Simulation summary

TiZrBa2O6 in Fm-3m, (110) in-plane biaxial strain of -1.6% | DFT-PBE | theoretical band gap Eg 2.2 eV; vs lab value: unstrained TiZrBa2O6 (alloy, Pm-3m): band gap = 3.3 eV (diffuse reflectance)
PbV2O6 in Pnma, +2.4% shear strain between [001] and [010] | DFT-HSE06 | theoretical band gap Eg 3.2 eV; vs lab value: unstrained PbV2O6 (Pnma): band gap = 2.6 eV
cadmium fluoride, sheet, ε_biax = +2% in plane | DFT-PBE | E_strain 4.949 meV/atom | mean in-plane stress (σxx + σyy)/2 (negative in compression) 1.136 N/m
ZnCdH4 in Cmmm | SevenNet-l3i5 (machine-learned potential) (remark: without LO-TO splitting) | top zone-centre optical mode 1311 cm-1
Y2CsCAs in P4mm | DFT-PBE | G_Hill 10.89 GPa | E_Hill 28.54 GPa | elastic tensor component C11 58.43 GPa | elastic tensor component C12 41.44 GPa | elastic tensor component C13 8.35 GPa
rutile SnO2 in P42/mnm | optB88-vdW | frequency of the lowest Γ-point optical mode (negative values denote imaginary frequencies) 133.5 cm-1
VTiHfN3 in P3m1, (10-10) in-plane biaxial strain of -1.6% | DFT-PBEsol | density of states within about 0.2 eV of the Fermi energy 0.476 states/eV per atom | E_strain 9.262 meV/atom | average of the two in-plane principal stresses (tension taken as positive) -9.416 GPa
Cd2SeTe in Cm, -2% biaxial strain in the (001) plane | PET-OMAD-S (machine-learned potential) | volume 30 A^3/atom
osbornite (titanium nitride), uniaxial [001] strain of +1.6% | DFT-PBE | volume 10 A^3/atom; vs lab value: unstrained TiN (Fm-3m): volume = 9.49 Å³/atom (diffraction)
HfS3 in P21/m, +1.5% biaxial strain in the (001) plane | r2SCAN+rVV10 | volume 21 A^3/atom
Si3Se2O4 in C2 | WC | hole effective mass mh* harmonically averaged over directions 1.281 m0
Ge2TeSe, sheet, uniaxial strain of +1% parallel to the shortest primitive vector | DFT (LDA) | hole effective mass mh* harmonically averaged over directions 0.284 m0
SnVSe4, sheet | PBE+rVV10L | electron work function 5.5 eV
InK3Cl6 in Fm-3m, at 1.5 GPa | DFT (LDA) | volume 28 A^3/atom; vs lab value: InK3Cl6 (P21/c) at ambient pressure: volume = 27.65 Å³/atom (295 K, diffraction)
NiRuPt2Si4 in Pm, at 12 GPa | DFT-r2SCAN | density of states within about 0.2 eV of the Fermi energy 0.302 states/eV per atom
NaInO in P4/mmm, (001) in-plane biaxial strain of -0.75% | CHGNet 0.3.0 (machine-learned potential) | E_strain 0.614 meV/atom | average of the two in-plane principal stresses (tension taken as positive) -0.809 GPa
Sn2Au2CuAg in Cmcm, (001) in-plane biaxial strain of -1.2% | DFT-PBE (remark: doubtful) | E_strain 2.452 meV/atom
Ni2PtFe in Pmm2 | DFT-PBEsol | heat of formation -0.1 eV atom⁻¹
GaAl2B3N6 in P3m1 | WC | volume 8 A^3/atom
W in Im-3m | DFT-PBE | volume 16 A^3/atom; vs lab value: volume = 15.85 Å³/atom (diffraction)
Zr3O in R-3c | DFT-PBE | heat of formation -1.4 eV atom⁻¹
NiCoSi in F-43m, fixed PtNiSi cell | DFT-PBEsol (remark: doubtful) | net magnetization 0.7 μ_B/atom
mercurous iodide in F-43m | DFT (LDA) | density of states within about 0.2 eV of the Fermi energy 0.801 states/eV per atom | ⟨vF⟩ 3.709 10⁵ m/s
HgCuAg in Imma | MACE-MPA-0 (machine-learned potential) | compression modulus 69 GPa